Calculated properties

According to DFT (PBEsol), Heusler TiCo₂Al (remark: without LO-TO splitting) has a highest phonon wavenumber at q = 0 (without LO–TO splitting) of 352 cm^-1.

At the MACE-MPA-0+D3(BJ) (machine-learned potential) level, SbGaO3 (Pcca) (remark: without LO-TO splitting) shows a highest phonon wavenumber at q = 0 (without LO–TO splitting) of 707 cm^-1.

According to PET-OMat-S (machine-learned potential), Cu₂InGaSeTe₃ (P1) (P = 6 GPa) (remark: without LO-TO splitting) has a highest phonon wavenumber at q = 0 (without LO–TO splitting) of 238 cm^-1.

At the SevenNet-l3i5 (machine-learned potential) level, LaNiAl₃ (I4̄m2) (constrained to the LaNiGa₃ lattice) (remark: without LO-TO splitting) shows a highest phonon wavenumber at q = 0 (without LO–TO splitting) of 397 cm^-1.

At the PET-OMAD-S (machine-learned potential) level, Li₃Ti₃Ir₃SnSi₂ (Imm2) (+2.25% isotropic strain within the (100) plane) (remark: without LO-TO splitting) shows a highest phonon wavenumber at q = 0 (without LO–TO splitting) of 478 cm^-1.

At the PET-OMat-S (machine-learned potential) level, Z-phase TaCrN (remark: without LO-TO splitting) shows a highest phonon wavenumber at q = 0 (without LO–TO splitting) of 577 cm^-1.

At the HSE06 hybrid DFT level, AlB₃P₂As₂ (P3m1) (remark: without LO-TO splitting) shows a highest phonon wavenumber at q = 0 (without LO–TO splitting) of 769 cm^-1.

At the HSE06 hybrid DFT level, SrZrPd2 (P4/mmm) (-1.5% biaxial strain in the (001) plane, other dimensions held) (remark: without LO-TO splitting) shows a highest phonon wavenumber at q = 0 (without LO–TO splitting) of 180 cm^-1.

At the PET-MAD-S 1.6 (machine-learned potential) level, In₆P₂As₃Sb (P3m1) (remark: without LO-TO splitting) shows a highest phonon wavenumber at q = 0 (without LO–TO splitting) of 315 cm^-1.

According to DFT (PBEsol), LaBiO₂Br₂ (P4mm) (remark: without LO-TO splitting) has a highest phonon wavenumber at q = 0 (without LO–TO splitting) of 447 cm^-1.

According to r2SCAN meta-GGA, In₃S₂ (R3̄m) (remark: without LO-TO splitting) has a highest phonon wavenumber at q = 0 (without LO–TO splitting) of 241 cm^-1.

According to HSE06 hybrid DFT, magnesium tantalate (C2/m) (remark: without LO-TO splitting) has a highest phonon wavenumber at q = 0 (without LO–TO splitting) of 889 cm^-1.

According to PET-OMat-S (machine-learned potential), TlCu₂Bi (Pmmn) (remark: without LO-TO splitting) has a highest phonon wavenumber at q = 0 (without LO–TO splitting) of 208 cm^-1.

According to PET-OMAD-S (machine-learned potential), C₅Si₃ (Cm) (remark: without LO-TO splitting) has a highest phonon wavenumber at q = 0 (without LO–TO splitting) of 993 cm^-1.

According to DFT (PBEsol), Cs₂LiInCl₆ (P3̄m1) (remark: without LO-TO splitting) has a highest phonon wavenumber at q = 0 (without LO–TO splitting) of 341 cm^-1. Experimentally, Cs2LiInCl6 (R-3m) has a highest zone-centre phonon of 321 cm⁻¹ (powder, Raman).

At the DFT (PBEsol) level, In₃Ga₅P₂As₆ (R3m) (P = 1 GPa) (remark: without LO-TO splitting) shows a highest phonon wavenumber at q = 0 (without LO–TO splitting) of 354 cm^-1.